First-principles data

[DSH] ZnSiN2 (zinc silicon nitride) (R3m): calculated bandgap energy = 2.28 eV
[PBEsol] CdK2SiSe4 (I-4): volume = 29.2 Å³ per atom
[r2SCAN] SrTa2O6 (strontium metatantalate) (C2/m): volume = 14.7 Å³ per atom [expt.: SrTa2O6 (Pnma): volume 13.12 Å³/atom (diffraction)]
[PET-OMAD-S (machine-learned potential)] Ba3PCl3 (Pm-3m) (remark: without LO-TO splitting): ω_max(Γ) = 165 cm^-1